Calculated properties

Q: What does r²SCAN+D3(BJ) give for Hf$_2$SSe$_2$Te (P3m1, #156) (+1.5% axial strain in the [11-20] direction)?
A: The mean atomic volume is 26 Å³/atom.

Q: What does HSE give for VMgGe (P4/nmm, #129)?
A: The mean atomic volume is 16 Å³/atom.

Task: estimate the HSEsol result for Li2VI3F (Immm).
Answer: mean atomic volume 26 Å³/atom

Task: estimate the GGA-PBEsol result for Cu$_4$RhPtMg$_2$ (I4/mmm, #139).
Answer: mean atomic volume 13 Å³/atom

Q: What does HSE give for MnSiAl (P42/mmc) (remark: doubtful)?
A: The mean atomic volume is 16 Å³/atom.

Q: What does PET-MAD-S 1.6 (machine-learned potential) give for Ca$_3$NF$_3$ (P2$_1$/m, #11)?
A: The mean atomic volume is 15 Å³/atom.

Task: estimate the r²SCAN result for Ag$_4$H$_3$F (I4/mmm, #139).
Answer: mean atomic volume 12 Å³/atom

Q: What does MS1 give for B2 VRu (Pm-3m)?
A: The mean atomic volume is 13 Å³/atom.
In the lab, it shows a volume of 13.50 Å³/atom (diffraction).

Q: What does vdW-DF give for Mo$_3$B$_4$ (Immm, #71)?
A: The mean atomic volume is 10 Å³/atom.

Q: What does HSE06+D3(BJ) give for α-gallium monotelluride?
A: The mean atomic volume is 29 Å³/atom.
Experimentally, it has a volume of 29.94 Å³/atom (diffraction).

Q: What does PET-MAD-S 1.6 (machine-learned potential) give for Au$_4$Ca$_2$Ba$_2$As$_3$P (Cm, #8) (under 2 GPa)?
A: The mean atomic volume is 24 Å³/atom.

Task: estimate the GGA-PBEsol result for HfSi7 (Fm-3m).
Answer: mean atomic volume 15 Å³/atom

Task: estimate the MACE-MPA-0 (machine-learned potential) result for InGaAl2N4 (C2/m) (at 12 GPa).
Answer: mean atomic volume 10 Å³/atom

Q: What does rVV10 give for Pt$_3$SSe$_2$Te$_3$ (P3m1, #156)?
A: The mean atomic volume is 24 Å³/atom.

Q: What does PET-OMat-S (machine-learned potential) give for Pt$_5$ZrAs (P4/mmm, #123)?
A: The mean atomic volume is 17 Å³/atom.

Task: estimate the r²SCAN result for Y4Ru3Pd (P4/mmm).
Answer: mean atomic volume 20 Å³/atom

Q: What does r²SCAN give for CsAgF5 (C2/m)?
A: The mean atomic volume is 18 Å³/atom.

Task: estimate the HSE result for HfYNO$_2$ (I2$_1$2$_1$2$_1$, #24).
Answer: mean atomic volume 13 Å³/atom

Q: What does SOGGA11 give for MgCdHg2Se4 (I-42m)?
A: The mean atomic volume is 31 Å³/atom.

Task: estimate the PET-MAD-S 1.6 (machine-learned potential) result for AlGa$_3$N$_2$As$_2$ (Cm, #8).
Answer: mean atomic volume 16 Å³/atom

Q: What does GGA-PBEsol give for barium calcium tungsten oxide (C2/m, #12) (-2% axial strain in the [001] direction)?
A: The mean atomic volume is 14 Å³/atom.
When unstrained Ba2CaWO6 (I4/m) is measured, the volume is 14.81 Å³/atom (diffraction).

Task: estimate the r²SCAN+rVV10 result for BaNiBr6 (R-3m).
Answer: mean atomic volume 28 Å³/atom

Task: estimate the PET-MAD-S 1.6+D3(BJ) (machine-learned potential) result for PtBa$_2$Se (P4/mmm, #123).
Answer: mean atomic volume 34 Å³/atom

Q: What does r²SCAN+D3(BJ) give for Mo$_2$W$_4$NbTa (P-4m2, #115)?
A: The mean atomic volume is 16 Å³/atom.